{"compound": "AgC6F5", "space_group": "Cmcm", "method": "DD-r2SCANH", "calculated minimum vertical band gap [eV]": 6.269}
{"compound": "Pb6Mg2TeSSe6", "space_group": "I4mm", "system": "on the lattice of Pb6Cd2TeSSe6", "method": "PBEsol", "remark": "doubtful: the gap is so narrow that the bands may be crossed or inverted", "calculated minimum vertical band gap [eV]": 0.068}
{"compound": "tetragonal KLiWO4 (lithium potassium tungstate)", "space_group": "I-4", "method": "PBE0", "calculated minimum vertical band gap [eV]": 7.178}
{"compound": "Rb4AuH3", "space_group": "Fmmm", "system": "on the lattice of Cs4AuH3", "method": "MS0", "calculated minimum vertical band gap [eV]": 2.549}
{"compound": "monoclinic C4H5ClN2O4", "space_group": "P21/c", "system": "at 6 GPa", "method": "optB86b-vdW", "calculated minimum vertical band gap [eV]": 3.157}
{"compound": "K2CdTiO4", "space_group": "I-4", "system": "+3.38% shear strain between [001] and [110]", "method": "evGW0@PBEsol", "calculated minimum vertical band gap [eV]": 5.261}
{"compound": "tetragonal FO4SeTl3", "space_group": "I4/mcm", "method": "HSE06@PBE", "calculated minimum vertical band gap [eV]": 4.087}
{"compound": "monoclinic N (nitrogen)", "space_group": "P21", "system": "at 1 GPa", "expt.": "N2 (Pa-3): optical gap 8.5 eV (film, 6 K, VUV absorption)", "method": "HSE06+D3", "calculated minimum vertical band gap [eV]": 9.426}
{"compound": "rhombohedral ordered WS1.5Se0.5", "space_group": "R3m", "system": "R3m order with 20% unlike pairs", "method": "HSE06+D3(BJ)", "calculated minimum vertical band gap [eV]": 1.447}
{"compound": "triclinic C11H15CuCl2N2O2", "space_group": "P1", "system": "at 1 GPa", "method": "rVV10", "remark": "doubtful: the cell isn't fully relaxed", "calculated minimum vertical band gap [eV]": 0.536}
{"compound": "tetragonal ordered Ge0.5Si0.5O2", "space_group": "I41md", "system": "+3% biaxial strain in the (001) plane", "method": "GW (G0W0@PBE)", "calculated minimum vertical band gap [eV]": 5.314}
{"compound": "Lu2Ge2O5", "space_group": "P-3m1", "system": "on the lattice of Sc2Ge2O5", "method": "HSE06", "calculated minimum vertical band gap [eV]": 1.568, "median photon energy hν for optical transitions [eV]": 6.019}
{"compound": "8H-silicon carbide", "system": "-0.8% biaxial strain in the (11-20) plane", "expt.": "unstrained SiC (cubic, F-43m): smallest direct gap 6.0 eV (300 K); unstrained SiC (phase not stated): hole mass 1 m_e (mean value)", "method": "HSE06", "calculated minimum vertical band gap [eV]": 3.866, "harmonic mean of the directional hole effective masses [mₑ]": 0.568, "E_strained − E_unstrained [meV/atom]": 2.448, "mean in-plane stress σ∥ (positive = tensile) [GPa]": -4.752}
{"compound": "SnPb4Se5", "space_group": "R-3m", "system": "+2.4% uniaxial strain along [1-100], other dimensions held", "method": "HSE06", "calculated minimum vertical band gap [eV]": 0.645}
{"compound": "PbSnO3", "space_group": "R-3", "expt.": "PbSnO3 (Fd-3m): band gap 2.8 eV (powder, UV-vis diffuse reflectance)", "method": "HSE06", "calculated minimum vertical band gap [eV]": 4.366}
{"compound": "TeAsCl", "space_group": "P3m1", "method": "DD-r2SCANH", "calculated minimum vertical band gap [eV]": 1.776}
{"compound": "tetragonal K2CuCl3 (potassium trichlorocuprate(I))", "space_group": "I4/mmm", "method": "HSEsol", "calculated minimum vertical band gap [eV]": 3.779}
{"compound": "ilmenite-type CuO3V", "space_group": "R-3", "system": "+1.5% uniaxial strain along [0001]", "method": "HSE06", "calculated minimum vertical band gap [eV]": 1.492}
{"compound": "hexagonal SeTe2", "space_group": "P63mc", "method": "LDA", "calculated minimum vertical band gap [eV]": 0.542}
{"compound": "tetragonal InPPd2Zr2", "space_group": "I-42d", "system": "+2.25% biaxial strain in the (100) plane", "method": "HSE06", "calculated minimum vertical band gap [eV]": 0.590, "median photon energy hν for optical transitions [eV]": 2.723}
{"compound": "trigonal Mo3S5Se", "space_group": "P3m1", "method": "DD-r2SCANH", "calculated minimum vertical band gap [eV]": 1.641}
{"compound": "Mg2LaTaO6", "space_group": "R-3", "system": "+3% uniaxial strain along [11-20]", "method": "N12", "calculated minimum vertical band gap [eV]": 4.111}
{"compound": "monoclinic AsNa6PS8", "space_group": "Pm", "system": "-2% uniaxial strain along [001]", "method": "SG4", "calculated minimum vertical band gap [eV]": 2.273}
{"compound": "tetragonal ordered PbSe0.5S0.5", "space_group": "P-4m2", "expt.": "PbSe0.5S0.5 (alloy, Fm-3m): band gap 0.33 eV (300 K)", "method": "HSEsol", "calculated minimum vertical band gap [eV]": 1.300}
{"compound": "triclinic C34H44", "space_group": "P-1", "system": "at 3 GPa", "method": "rVV10", "calculated minimum vertical band gap [eV]": 1.209}
{"compound": "rhombohedral CS2 (carbon disulfide)", "space_group": "R-3m", "method": "GLLB-SC", "calculated minimum vertical band gap [eV]": 5.062}
{"compound": "tetragonal AgLa2LiO2Se2", "space_group": "P-4m2", "system": "on the lattice of LiLa2AgO2S2", "method": "EV93", "calculated minimum vertical band gap [eV]": 2.502}
{"compound": "trigonal Br2Cl4Ti3", "space_group": "P3m1", "system": "on the lattice of Zr3Br2Cl4", "method": "HSE06+D3", "calculated minimum vertical band gap [eV]": 0.478}
{"compound": "hexagonal Ne (neon)", "space_group": "P63/mmc", "system": "at 1.5 GPa", "expt.": "Ne (Fm-3m) at ambient pressure: band gap 21.69 eV (experimental value quoted from Haensel et al.)", "method": "HSE06+D3", "calculated minimum vertical band gap [eV]": 15.08, "elastic constant C13 [GPa]": 8.10, "elastic constant C33 [GPa]": 22.90, "elastic constant C44 [GPa]": 4.32, "Poisson's ratio (Hill)": 0.361}
{"compound": "LiAgAlGaS4", "space_group": "I-4", "method": "mBJ", "calculated minimum vertical band gap [eV]": 3.563}
{"compound": "rhombohedral Cd4PbSe5", "space_group": "R3m", "system": "on the lattice of PbCd4S5", "method": "TASK", "calculated minimum vertical band gap [eV]": 2.426}
{"compound": "tetragonal NaLaTi2O6 (sodium lanthanum titanate)", "space_group": "P4/mmm", "method": "HSE03", "calculated minimum vertical band gap [eV]": 3.360}